crystal	space group	case	functional	remark	enthalpy of formation [eV/atom]	lab value
Ta$_4$Nb$_2$C$_3$	Cm, monoclinic	-	GGA-PBE	doubtful: it includes the strain energy of another functional's geometry	-0.6	-
ordered Sn$_{0.5}$Ge$_{0.5}$Sb$_2$Te$_2$Se$_2$	-	free-standing 2D crystal	PET-OMAD-S (machine-learned potential)	-	-0.2	-
NbWCSi	Pmm2	-	PET-OMAD-S (machine-learned potential)	-	-0.1	-
ScAlCl$_6$	R$\bar{3}$, rhombohedral	-	PW91	doubtful: it includes the strain energy of another functional's geometry	-1.8	-
Mg$_6$Te$_5$Se	P31m, trigonal	-	GGA-PBE	-	-0.9	-
WSiC2	P3m1	-	GGA-PBEsol	-	0.2	-
pyrite-type PtSb2	Pa-3	-	GGA-PBEsol	-	-0.5	formation enthalpy -0.5514 eV/atom (powder, high-temperature direct synthesis calorimetry)
TiTa$_2$NbC$_4$	P2/m, monoclinic	-	DFT-LDA	doubtful: it includes the strain energy of another functional's geometry	-0.7	-
Re$_2$WO$_9$	P$\bar{3}$m1, trigonal	-	GGA-PBEsol	-	-2.0	-
Ni$_3$PtO$_8$	P$\bar{3}$m1, trigonal	-	rev-vdW-DF2	-	-0.8	-
zinc metasilicate	C2/m, monoclinic	-	GGA-PBEsol	-	-2.2	ZnSiO3 (phase not stated): formation enthalpy -306.95 kcal/mol (298 K)
ordered HgSe$_{0.25}$Te$_{0.75}$	Pmm2, orthorhombic	-	PET-OMat-S (machine-learned potential)	-	-0.2	-
ordered Hf$_{0.75}$Ti$_{0.25}$O$_2$	I$\bar{4}$2m, tetragonal	-	r2SCAN meta-GGA	doubtful: it includes the strain energy of another functional's geometry	-3.7	-
LuZrPt$_2$Au$_2$	Cm, monoclinic	-	GGA-PBE	-	-0.9	-
LaLu$_5$Al$_2$O$_{12}$	Cm, monoclinic	-	GGA-PBE	doubtful: it includes the strain energy of another functional's geometry	-3.3	-
W3GeSi5	Cm	-	GGA-PBE	doubtful: it includes the strain energy of another functional's geometry	-0.2	-
Nb3AsP2	C2	-	WC	doubtful: it includes the strain energy of another functional's geometry	-1.0	-
HfTaC2	R-3m	-	r2SCAN+SOC	doubtful: it includes the strain energy of another functional's geometry	-1.0	-
cadmium chloride	R$\bar{3}$m, rhombohedral	-	rev-vdW-DF2	-	-1.2	formation enthalpy -391.5 kJ/mol (298 K)
ordered Hf$_{0.5}$Ti$_{0.25}$Zr$_{0.25}$O$_2$	P$\bar{4}$2m, tetragonal	-	r2SCAN meta-GGA	-	-3.7	-
AlBN2	Cm	-	DFT-LDA	doubtful: it includes the strain energy of another functional's geometry	-1.5	-
HfPtSi2	Pmc21	-	GGA-PBEsol	-	-0.6	-
V$_3$B$_2$	P4/mbm, tetragonal	-	r2SCAN meta-GGA	-	-0.8	formation enthalpy -303.76 kJ/mol (298 K)
NbWO$_4$	Cm, monoclinic	free-standing 2D crystal, layer count 1	DFT-LDA	doubtful: it includes the strain energy of another functional's geometry	-2.5	-